According to PBEsol, SrMg2PAs (P3m1) has a mean atomic volume of 23.7 Å³ per atom.
At the HSE06 level, ZrTaRu₂ (P4/mmm) shows a mean atomic volume of 16.4 Å³ per atom.
At the r2SCAN+D3(BJ)-ATM level, BeZn3O4 (I-42m) shows a mean atomic volume of 10.2 Å³ per atom.
At the mBEEF level, Lu₂Ge₂O₇ (C2/m) shows a mean atomic volume of 13.6 Å³ per atom. In the lab, Lu2Ge2O7 (P41212) shows a volume of 12.57 Å³/atom (diffraction).
At the r2SCAN level, Cd4S3O (P-43m) shows a mean atomic volume of 22.9 Å³ per atom.
According to SevenNet-l3i5 (machine-learned potential), CaAuSb (P6₃mc) has a mean atomic volume of 25.2 Å³ per atom. Measurements on CaAuSb (P63/mmc) find a volume of 23.85 Å³/atom (diffraction).
According to optB88-vdW, TiSn₂S₃Se₃ (P3m1) has a mean atomic volume of 24.1 Å³ per atom.
According to vdW-DF2, PbCd₂SeTe₂ (P3m1) has a mean atomic volume of 32.3 Å³ per atom.
According to HSE06, GdGaO₃ (R3̄c) has a mean atomic volume of 11.2 Å³ per atom.
According to LDA, Al₃GaSe₆ (Cm) has a mean atomic volume of 26.2 Å³ per atom.
According to MACE-MPA-0 (machine-learned potential), CaRhP (I4₁md) has a mean atomic volume of 19.4 Å³ per atom.
At the SG4 level, Pt₂IrGe (Fmmm) shows a mean atomic volume of 14.7 Å³ per atom.
According to SevenNet-l3i5 (machine-learned potential), BaCuAlSi₂ (I4̄m2) (+0.8% uniaxial strain parallel to [001]) has a mean atomic volume of 20.3 Å³ per atom.
At the rigid-ion Morse (force field) level, BaSr₂NiO₄ (C2/c) (under 2.5 GPa pressure) shows a mean atomic volume of 16.4 Å³ per atom.
According to HSE06, Al₄NP₂Sb (P4̄m2) (under biaxial strain of +1.6% in the (110) plane) has a mean atomic volume of 19.4 Å³ per atom.
According to PBEsol, MoSi2-type Au2Al (I4/mmm) (+3% biaxial strain in the (110) plane) has a mean atomic volume of 16.5 Å³ per atom.
At the PBEsol level, Be₂Zn₃Se₃TeS (Cm) shows a mean atomic volume of 20.4 Å³ per atom.
According to PBEsol, Ti3Cu3SiGe2 (P-62m) has a mean atomic volume of 13.8 Å³ per atom.
At the PBEsol level, Rb₂LiOCl (P4/mmm) shows a mean atomic volume of 23.5 Å³ per atom.
At the TM level, AgCuAl2 (P63mc) shows a mean atomic volume of 15.1 Å³ per atom.
At the PBEsol level, Pb₃ZnSTe₂Se (Pm) shows a mean atomic volume of 29.6 Å³ per atom.
According to HSE06, Hf₃NbN₄ (Pmmm) has a mean atomic volume of 11.3 Å³ per atom.
At the LDA level, chalcopyrite NaPN₂ shows a mean atomic volume of 10.5 Å³ per atom. As measured, it has a volume of 10.78 Å³/atom (diffraction).
At the SCAN level, Cu₂AgVTe₄ (P4̄2m) shows a mean atomic volume of 26.8 Å³ per atom.
According to PBEsol, V3PtN (Pm-3m) has a mean atomic volume of 11.8 Å³ per atom.
At the PBEsol level, Y₃Zn₂Ga (P4/mmm) shows a mean atomic volume of 21.9 Å³ per atom.
At the MS-PBEl level, KCaBr₃ (R3̄) shows a mean atomic volume of 39.1 Å³ per atom.
At the r2SCAN+D3(BJ)-ATM+SOC level, Au₃Ag (Cmmm) shows a mean atomic volume of 17.1 Å³ per atom.
According to HSE06, VTi₂W₃ (P4/mmm) has a mean atomic volume of 15.3 Å³ per atom.
According to HSE06, La2Ni8SiGe (Immm) has a mean atomic volume of 14.3 Å³ per atom.
According to HSE06, BaScSi (P4/nmm) has a mean atomic volume of 29.1 Å³ per atom.
According to r2SCAN, MgCu₂SiSe₄ (Pmn2₁) (+1.2% uniaxial strain parallel to [010]) has a mean atomic volume of 22.1 Å³ per atom. Experiment gives unstrained MgCu2SiSe4 (Pmn21) a volume of 21.98 Å³/atom (293 K, diffraction).